DFT results

PBE0 gives Fr2PIBr4 in #107 a volume of 43.7 Å³ per atom.

PBEsol+D3(BJ) predicts that Cs3RbAu2P2 in #6 has a volume of 29.9 Å³ per atom.

vdW-DF3-opt2 gives Sr3AlO in Pm-3m a volume of 27.0 Å³ per atom.

DFT-HSE06 predicts that CuCdGaSe3 in #8 has a volume of 24.3 Å³ per atom.

As measured, FeGe (P213) has a volume of 12.89 Å³/atom (diffraction). DFT-r2SCAN gives hexagonal iron germanide a volume of 14.8 Å³ per atom.

DFT-PBEsol gives ordered Hf0.5Zr0.5O2 in #65 a volume of 12.6 Å³ per atom.

PBE0-1/3+SOC predicts that MgBe2SeS2 in #9 (uniaxial strain ∥ [001]: +2.4%) has a volume of 17.9 Å³ per atom.

Experimentally, unstrained MgTe (P63mc) has a volume of 33.00 Å³/atom (diffraction). DFT-r2SCAN gives zinc-blende magnesium telluride (biaxially strained by +0.8% in the (001) plane) a volume of 33.9 Å³ per atom.

DFT (LDA) gives Sn2GaSbS5 in #160 a volume of 22.0 Å³ per atom.

PET-OMat-S (machine-learned potential) gives TaIr2Cu in #139 a volume of 14.7 Å³ per atom.

DFT-PBEsol gives Cu3ScIn2O6 in C2/m (remark: doubtful: it relaxed to a cell whose proportions differ from the given one's by over 8%) a volume of 13.4 Å³ per atom.

AM05 gives MgHgZnSe3 in #156 (biaxially strained by -3% in the (11-20) plane) a volume of 25.2 Å³ per atom.

DFT (LDA) gives MgZn2O3 in I-4m2 (-2% biaxial strain in the (001) plane) a volume of 11.3 Å³ per atom.

rVV10 predicts that ordered Hf0.75Zr0.25Cl2 in #160 has a volume of 21.4 Å³ per atom.

DFT-PBEsol gives ordered AlP0.5As0.5 in #156 a volume of 21.6 Å³ per atom.

DFT-r2SCAN gives HfTa2Nb3N6 in P-6m2 a volume of 10.8 Å³ per atom.